formula	space group	method	remark	average volume per atom [Å³/atom]	experiment
ordered Sn₀.₂Ge₀.₇Si₀.₁	Cm	PET-OMAD-S (machine-learned potential)	-	24.6	-
Zn₂AuCdY₄	Pmm2	SOGGA	-	22.6	-
HfAgCuRb₂Te₄	C222	GGA-PBEsol	-	31.9	-
W₂AlInO₈	P3̄m1	AM05	-	16.7	-
HgCaGe	P6₃mc	LDA	-	21.8	-
ZnSnSb2	I-42d	r²SCAN	-	31.5	-
YbKSe₂	P6₃/mmc	GGA-PBEsol	-	27.2	YbKSe2 (R-3m): volume = 27.68 Å³/atom (293 K, diffraction)
SiO₂	P2₁/c	SevenNet-0+D3(BJ) (machine-learned potential)	doubtful	15.6	SiO2 (P3121): volume = 12.62 Å³/atom (diffraction)